KH₂PO₃S in Cm ((001)-plane biaxial strain: +3%, cell clamped out of plane) was studied in DFT (PBEsol), where its static relative permittivity equals 7.4. Within DFT (PBEsol), ordered Mg₀.₅Zn₀.₅O in I4̄2d ((001)-plane biaxial strain: +1.5%, cell clamped out of plane) is found to have a static relative permittivity of 7.8. Within DFT (PBEsol), dibismuth tetroxide (BiO₂) in C2/c is found to have a static relative permittivity of 30.3. Within DFT (PBEsol), Mg₃Al₂Se₆ in R3 is found to have a static relative permittivity of 8.0. Na₄UO₅ in I4/m (uniaxially strained by +1.5% along [001]) was studied in DFT (PBEsol), where its static relative permittivity equals 11.9. Within SG4, KVSe₂ in P6₃/mmc (remark: doubtful) is found to have a static relative permittivity of 16.6. LaSb₂O₄Cl in P4/mmm was studied in DFT (PBEsol), where its static relative permittivity equals 70.7. rock-salt rubidium fluoride in Fm3̄m (uniaxially strained by +2% along [110]) was studied in DFT (PBEsol), where its static relative permittivity equals 7.2. Measurements on unstrained RbF (Fm-3m) find a static permittivity of 6.48 (293 K). Within r2SCAN meta-GGA, ordered Sc₀.₆In₀.₄N in Immm (biaxial ε∥ = +3%, (100) plane) (remark: doubtful) is found to have a static relative permittivity of 64.7. Within DFT (PBEsol), ZnSiO3 in R32 is found to have a static relative permittivity of 17.2. RaSrSTe in R3m was studied in DFT (PBEsol), where its static relative permittivity equals 13.3. Within DFT (PBEsol), BeZnTe₂ in P4̄m2 (biaxial ε∥ = +1.5%, (001) plane) is found to have a static relative permittivity of 10.2. LiAcFeH₆ in P3m1 was studied in DFT (PBEsol) (remark: doubtful), where its static relative permittivity equals 20.7. Ge₂N₂O in Cmc2₁ (uniaxially strained by -2% along [010]) was studied in DFT (PBEsol), where its static relative permittivity equals 7.6. La2SiO5 in C2/c (+3% biaxial strain in the (001) plane) was studied in DFT (PBEsol), where its static relative permittivity equals 13.7. yttrium sesquioxide (Y₂O₃) in Pbca (fixed In₂O₃ cell) was studied in r2SCAN meta-GGA, where its static relative permittivity equals 14.2. Experiment gives unstrained Y2O3 (Ia-3) a static permittivity of 15 (approximate value). Within DFT (PBEsol), wolframite InTaO4 in P2/c is found to have a static relative permittivity of 17.6. ScGa₂AlN₄ in I4̄ was studied in DFT (PBEsol), where its static relative permittivity equals 10.9. CsBH₂F₂ in P4̄m2 (Pmm2 ordered phase, 67% dissimilar pairs) was studied in DFT (PBEsol), where its static relative permittivity equals 5.4. Within DFT (PBEsol), rock-salt NaF in Fm-3m (-0.8% biaxial strain in the (001) plane) is found to have a static relative permittivity of 5.0. In experiments on unstrained NaF (NaCl structure, Fm-3m), the static permittivity is 5.1 (single crystal, 298 K). Within DFT (PBEsol), GaSiO₃ in P3̄1m is found to have a static relative permittivity of 8.1. lithium hexafluorotitanate (Li₂TiF₆) in P4₂/mnm (at 6 GPa) was studied in DFT (PBEsol), where its static relative permittivity equals 7.5. Mg₂SnSiN₄ in I4̄ (uniaxial [001] strain of +2%, laterally clamped) was studied in DFT (PBEsol), where its static relative permittivity equals 9.7. Within DFT (PBEsol), ScInAl₂O₆ in P3̄m1 is found to have a static relative permittivity of 13.3.